First-principles data

PBEsol gives orthorhombic Ag2 Al1 Eu2 (Immm) a lowest optical phonon frequency at Γ (imaginary shown as negative) of 71.64 1/cm. PET-OMat-S (machine-learned potential) predicts that monoclinic Ag2PbO2 (silver plumbite) (C2/c) ((010)-plane biaxial strain: +2.4%) has a strain energy of 4.877 meV/atom and a ⟨σ∥⟩ (tension positive) of 1.772 GPa. r2SCAN gives MgZn3Se2Te2 (P3m1) (at 4 GPa) (remark: without LO-TO splitting) a highest optical phonon frequency at Γ of 337 1/cm. r2SCAN gives tetragonal Al1 Ba1 Ga1 S4 (P4/nbm) an E_form of -1.58 eV/atom. r2SCAN gives tetragonal Ni1 Pt2 W1 (I4/mmm) (in the unit cell of TaPt2Ni) a direction-averaged ρλ of 12.09 10⁻¹⁶ Ω m², a basal-plane ρλ of 10.25 10⁻¹⁶ Ω m² and a c-axis resistivity–mean free path product of 18.85 10⁻¹⁶ Ω m². Experiment gives unstrained Co2FeAl (Fm-3m) a saturation moment per atom of 1.35 μB (polycrystal, 4.2 K, SQUID magnetometry). PBEsol predicts that Co2FeAl (Fm-3m) (-2.4% uniaxial strain along [001]) has a net magnetization of 1.23 μ_B/atom. r2SCAN predicts that La3CuN3 (P4/mmm) has an E_form of -1.29 eV/atom. optB88-vdW gives monoclinic Li3 P1 S1 Se3 (Cm) (remark: without LO-TO splitting) a highest optical phonon frequency at Γ of 479 1/cm. HSE06 gives GdTaO4 (P2/c) (+4.5% shear strain between [010] and [100]) (remark: without LO-TO splitting) a highest optical phonon frequency at Γ of 822 1/cm. r2SCAN predicts that rhombohedral Pb1 S2 Sn1 (R3m) has a calculated direct band gap of 1.380 eV. PBEsol predicts that Au2Ni2SnSb (I4mm) has a calculated energy band gap of 0.00 eV. PBEsol predicts that PtSi2 (Fm-3m) (remark: doubtful) has a mean magnitude of the group velocity on the Fermi surface of 6.771 10⁵ m/s.